HSE06+D3 run on C3NH5Br in P-1 finished: computed band gap = 4.88 eV
PET-OMat-S (machine-learned potential) run on pyrite-type iron ditelluride, (001) face, 12.4 Å film finished: surface formation energy = 0.65 J/m²
vdW-DF3-opt1 run on Hf-Rh-Al compound HfRhAl in Pnma, orthorhombic, (010) face, 8.5 Å film finished: work function = 4.60 eV
HISS run on lithium silver uranium fluoride LiAgUF8 in I-4m2, tetragonal finished: maximum zone-centre vibrational frequency of the computational cell = 609.9 1/cm
HSE run on scheelite-type yttrium orthovanadate, H_O, 12.5% H finished: computed maximum bandgap in the neighbourhood of the Fermi energy = 2.762 eV, computed E_LUMO − E_HOMO = 2.762 eV, net spin magnetization integrated over the cell = 1 Bohr magnetons, maximum local spin moment = 0.783 Bohr magnetons; vs measured: undoped YVO4 (zircon, I41/amd): band gap 3.8 eV (single crystal, optical absorption and reflectance)
HISS run on ruthenium aluminum silicide RuAl6Si2 in P-62m, hexagonal, (10-10) face, 11.7 Å film finished: electronic density of states near the Fermi level (within about 0.2 eV) = 0.145 states/eV per atom
r²SCAN run on ST12 germanium finished: a = 5.948 Å, c-axis lattice parameter = 7.101 Å, ρ_calc = 5.760 g/cc, mean nearest-neighbour distance = 2.485 Å, minimum interatomic distance excluding H atoms = 2.485 Å; vs measured: a = 5.93, c = 6.98 Å (γ, tP12, metastable, decompressed from β-Ge), density 5880 kg/m³, or 5.88 g/cm³ (γ, tP12, metastable, decompressed from high pressure)
GGA-PBEsol run on lithium rhodium sulfide LiRhS2 in P-3m1, trigonal, (10-10) face, 6.2 Å film finished: surface formation energy = 0.95 J/m²
r²SCAN run on FePd5Cu6 in Immm, (001) surface, 11.5 Å film finished: work function = 4.85 eV
r²SCAN run on SnGe3Si2N8 in R-3m, rhombohedral, B_Si, 1 in 4 finished: net spin magnetization integrated over the cell = 0.970 Bohr magnetons, maximum local spin moment = 0.287 Bohr magnetons
r²SCAN run on palladium gold antimonide PdAuSb2 in P-3m1, trigonal, (10-10) face, 11.1 Å film finished: surface formation energy = 0.56 J/m²
rVV10 run on ilmenite-type ZnSnO3 in R-3, Ti substituting for Sn, 1 in 8 finished: computed maximum bandgap in the neighbourhood of the Fermi energy = 1.776 eV, computed E_LUMO − E_HOMO = 1.776 eV; vs measured: undoped ZnSnO3 (R-3): optical gap 3.7 eV (at an unstated temperature, by optical absorption)
r²SCAN run on Sr-Pd-In compound Sr3Pd7In2 in R-3m, rhombohedral finished: electronic density of states near the Fermi level (within about 0.4 eV) = 0.412 states/eV per atom
GGA-PBEsol run on Ca4GeS5 in I4 finished: V/N = 22.0 Å^3/atom
HSE06+D3(BJ) run on UO2Br in Cmcm finished: net magnetization = 0.25 Bohr magnetons per atom
OFR2 run on Pd-Au-Ag compound PdAu7Ag4 in P-1, triclinic, Ag_Au× (site 4 of 4), 24-atom cell, from the pure elements (remark: doubtful: it includes the strain energy of another functional's geometry) finished: defect formation energy = -0.04 eV